Simulation summary

| Compound | Space group | System | Method | Result | observed |
|---|---|---|---|---|---|
| Al₅As₄Sb | I4̄m2 | - | PBEsol+D3(BJ) | computed minimum direct band gap 1.167 eV | - |
| MgO | Fm-3m | +4.5% shear strain between [001] and [110] | hybrid DFT (HSE06) | computed minimum direct band gap 6.354 eV | unstrained MgO (Fm-3m): band gap 7.6 eV |
| Ti₂SiSb₃ | P4̄m2 | - | DFT-PBEsol | ρ(300 K) 34 μΩ cm | - |
| ZnAs2 | P-3m1 | - | DFT-PBEsol | volume 18 Å3/atom | ZnAs2 (P21/c): volume 23.29 Å³/atom (diffraction) |
| CdZn₃S₂Se₂ | R3m | - | DFT-PBEsol | C13 41.63 GPa; C33 127.1 GPa; C44 21.15 GPa; Poisson's ratio (Hill) 0.327; aggregate compressional wave velocity V_P 4.460 km/s; transverse elastic wave velocity in the polycrystal 2.262 km/s | - |
| IrCu₂Ga | P4/mmm | - | hybrid DFT (HSE06) | volume 13 Å3/atom | - |
| Zr₆WPt | I4/mmm | at p = 4.5 GPa | vdW-DF-cx | computed energy gap 0.0 eV | - |
| ZrMoN₂ | Amm2 | - | PET-OMat-S (machine-learned potential) | Hill shear modulus 162.8 GPa; Hill Young's modulus E_H 407.5 GPa; Poisson's ratio (Hill) 0.252; aggregate compressional wave velocity V_P 7.830 km/s; transverse elastic wave velocity in the polycrystal 4.510 km/s; Debye temperature from elastic constants 667.1 K | - |
| Li₃AgSn₂O₆ | P2₁ | - | DFT (r2SCAN) | heat of formation -1.5 eV per atom | - |
| SrCa2LaRh | P4/mmm | on the lattice of SrCa2LaNi | vdW-DF | density of states within about 0.2 eV of the Fermi energy 0.790 states/eV per atom | - |
| CsCuS | P6₃/mmc | - | DFT-PBEsol | Hill shear modulus 26.44 GPa; Hill Young's modulus E_H 66.52 GPa; C11 101.2 GPa; C12 37.15 GPa; C13 17.68 GPa | - |
| Rh₂Ga₂Sn | P3̄m1 | - | DFT (r2SCAN) | lowest zone-centre optic mode frequency (negative when imaginary) 95.30 1/cm | - |